First-principles data

formula; symmetry; system; experiment; theory; remark; theoretical band gap [eV]
Sr2HfNbO6; P4/mmm; [001] axis strained uniaxially by +2.25%; -; revTPSS; -; 0.00
AlN; F-43m; -; band gap = 5.34 eV (zincblende); DFT-HSE06; -; 4.59
CdHgSTe; R3m; +3% equibiaxial strain in (0001); -; DFT-HSE06; -; 0.23
tetragonal iron monosulfide; -; -; FeS (P-62c): band gap = 0.1 eV (p-type); DFT-HSE06; -; 0.00
Ca2HfZrO6; Fm-3m; at the lattice parameters of Sr2HfZrO6; -; HSE06@PBE; -; 5.31
Sb4Se3Te3; -; freestanding sheet, +2.25% uniaxial strain along the shortest lattice vector, other dimensions fixed; -; DFT-PBEsol; -; 0.39
Bi4AsO4I; C2/m; +1.5% axial strain along [001] at fixed cross-section; -; DFT-r2SCAN; -; 0.54
hexagonal lanthanum sesquioxide; -; +3% equibiaxial strain in (0001); unstrained La2O3 (P-3m1): band gap = 6.0 eV (indirect, approximate); r2SCANh+D4; -; 4.74
NaBrF; I4/mmm; under 3 GPa; -; GW (G₀W₀@PBE); -; 3.19
MgCdZnS3; P3m1; +2.4% equibiaxial strain in (0001); -; HSE06@PBE; -; 2.51
Li2LaAl; Fm-3m; -; -; DFT-PBE; -; 0.00
BaCaTi2O6; Pmm2; -; -; GW (G₀W₀@PBE); -; 3.78
Pb2SSe; R-3m; -; PbS0.5Se0.5 (alloy, Fm-3m): band gap = 0.33 eV (300 K); HSEsol; -; 0.80
Ti3SiO8; C2/m; +2% biaxial strain in the (001) plane, other dimensions held; -; GW (G₀W₀@PBE); -; 2.75
δ-gallium monoselenide; -; [11-20] axis strained uniaxially by +0.5%; GaSe (P63mc): band gap = 2.3 eV (film, 3 layers, 77 K, scanning tunnelling spectroscopy); rev-vdW-DF2; -; 0.63
fluorite-type silicon(IV) oxide; Fm-3m; -; SiO2 (phase not stated): band gap = 9.0 eV (indirect); HSE06@PBE; -; 3.27
Sr2MgReO6; Fm-3m; at 5 GPa; -; DFT-PBE; -; 0.00
PbZnNCl; P3m1; -1.5% equibiaxial strain in (0001); -; HSE06@PBE; -; 2.14
SnPtSSe3; P3m1; -; -; PBE+D3(BJ); doubtful: it relaxed to a cell whose proportions differ from the given one's by over 8%; 0.00
pyrite-type magnesium ditelluride; -; -; -; rSCAN; -; 1.32
Al4P3As; I-42m; +1% equibiaxial strain in (001); -; GW (G₀W₀@PBE); doubtful: the step to a band edge, which was taken from another method's bands, may not hold here; 2.14
Zn2AsI; R3m; +1% biaxial strain in the (0001) plane; -; WC; -; 0.25
SnPtTe4; -; freestanding sheet, in-plane strain: +3.6%, biaxial; -; HSE03; -; 0.29
GeBi2Sb2S7; P3m1; -; -; HSE06@PBE; -; 0.96